[BLYP] HfNF (R-3m): average volume per atom = 12.2 Å³/atom
[rev-vdW-DF2] tetragonal ordered TaIn₀.₅Al₀.₅ (No. 119): average volume per atom = 18.3 Å³/atom
[r2SCAN meta-GGA] orthorhombic Sc₆Co₃In₂Ga (No. 65): computed bandgap energy = 0.00 eV
[GGA-PBEsol] orthorhombic Ca₂GeO₄ (calcium orthogermanate) (No. 55): average volume per atom = 11.7 Å³/atom; vs measured: Ca2GeO4 (Pnma): volume 14.46 Å³/atom (295 K, diffraction)